Computed values

PbHfS3 (space group R-3) (+1.5% shear strain between [11-20] and [0001]) was studied in PBEsol, where its calculated band gap equals 1.0 eV. Within B3LYP, C20H10N4S2 (space group P-1) (external pressure of 1 GPa) is found to have a calculated band gap of 1.5 eV. Within AM05, ScZrP2 (space group P4/mmm) is found to have a calculated band gap of 0.0 eV. Within HSE06, BaRu2Ga5 (space group Immm) is found to have a calculated band gap of 0.0 eV. Within M08-SO, In5GaAs3Sb3 (space group Pmm2) (-0.75% biaxial strain in the (100) plane) is found to have a calculated band gap of 0.8 eV. Within HSE12s, Ti3Pd4 (space group I4/mmm) is found to have a calculated band gap of 0.0 eV. Within HSEsol, LiYbS2 (space group R-3m) (remark: 4f levels left out) is found to have a calculated band gap of 2.7 eV. Within revPBE0, Ba2Sc2O5 (space group P4/mmm) (external pressure of 3 GPa) is found to have a calculated band gap of 3.8 eV. Ru3Ge (space group Fm-3m) was studied in HSE06, where its calculated band gap equals 0.0 eV. Within MS2, Rb3NbSe3Te (space group Cmc21) (Cm atomic arrangement with 40% mixed pairs) is found to have a calculated band gap of 1.9 eV. bismuth selenide (Bi2Se3) (space group C2/m) was studied in HSE06+D3, where its calculated band gap equals 1.0 eV. When Bi2Se3 (R-3m) is measured, the optical gap is 0.3 eV (infrared transmission and reflection on cleaved flakes). bismuth niobate (BiNbO4) (space group Cmc21) (-1.5% (001) biaxial strain) was studied in PBEsol, where its calculated band gap equals 2.4 eV. In experiments on unstrained BiNbO4 (phase not stated), the band gap is 3.5 eV.